Simulation summary

Formula  Symmetry  System  experiment  Method  Remark  Bulk modulus [GPa]
silver cobalt oxide  P4/mmm, tetragonal  -  -  MACE-MPA-0 (machine-learned potential)  not the ground state; doubtful: it relaxed to a cell whose proportions differ from the given one's by over 8%  164
B2 cobalt aluminide  Pm-3m, cubic  -  bulk modulus = 162 GPa  PBE  -  181
BiRuO3  R3c  -  -  PBE  -  144
AlGaIn4As6  Cm, monoclinic  -  -  PET-MAD-S 1.6 (machine-learned potential)  -  59
HgNaHBr2  Pmmm, orthorhombic  at 5 GPa  -  PBE  -  51
aluminum  Fm-3m, cubic  -  bulk modulus = 75 GPa (pure, soft)  r²SCAN  -  93
silver nitrate  R-3c, rhombohedral  fixed NaNO3 cell  unstrained AgNO3 (Pbca): bulk modulus = 28.8 GPa  MACE-MPA-0 (machine-learned potential)  -  32
ZnCaMgO3  P3m1, trigonal  -  -  MACE-MPA-0 (machine-learned potential)  -  88
ordered Si0.5Ge0.5  P-6m2, hexagonal  -  -  LDA  -  85
TaZr2C  P6_3/mmc, hexagonal  -  -  SevenNet-0 (machine-learned potential)  -  152
double perovskite BiYBa2O6  Fm-3m, cubic  -  -  r²SCAN  -  128
ordered Al0.5In0.5N  R-3m, rhombohedral  -  -  PET-MAD-S 1.6 (machine-learned potential)  -  225
antiperovskite La3InN  Pm-3m  -  -  PBE  -  66
wurtzite zinc oxide  -  -  bulk modulus = 144 GPa  PBE  -  130
LiCl  F-43m  -  LiCl (rocksalt, Fm-3m): bulk modulus = 29.8 GPa (298 K, isothermal, from compiled compressibilities)  rev-vdW-DF2  -  24
Co2NCl  P3m1, trigonal  -  -  PET-OMat-S (machine-learned potential)  -  85